Simulation summary

Task: estimate the DFT-PBEsol result for the In-Sn compound InSn in P6$_{3}$/mmc (-1% biaxial strain in the (11-20) plane).
Answer: cell volume per atom 28 Å^3/atom

Q: What does DFT-PBEsol give for barium bismuth niobium oxide (Ba$_{2}$BiNbO$_{6}$) in I4/m?
A: The cell volume per atom is 15 Å^3/atom.

Q: What does PET-OMAD-S (machine-learned potential) give for rock-salt lithium hydride (+0.8% uniaxial strain along [111])?
A: The cell volume per atom is 8 Å^3/atom.
As measured, unstrained LiH (Fm-3m) has a volume of 8.16 Å³/atom (diffraction).

Q: What does DFT-r2SCAN give for Rb2AgBiCl6 in Fm-3m?
A: The cell volume per atom is 31 Å^3/atom.

Q: What does RPBE give for potassium lanthanum hafnium oxide (KLaHf$_{2}$O$_{6}$) in Amm2?
A: The cell volume per atom is 14 Å^3/atom.

Q: What does DFT-r2SCAN give for NaTl-type CdLi?
A: The cell volume per atom is 19 Å^3/atom.

Task: estimate the DFT-r2SCAN result for iron palladium (FePd) in Pm$\bar{3}$m (at 1.5 GPa) (remark: not the ground state).
Answer: cell volume per atom 14 Å^3/atom

Q: What does MACE-MPA-0 (machine-learned potential) give for the Fe-Co-Pt compound Fe$_{3}$Co$_{4}$Pt in Cmmm (-1.2% uniaxial strain along [001])?
A: The cell volume per atom is 12 Å^3/atom.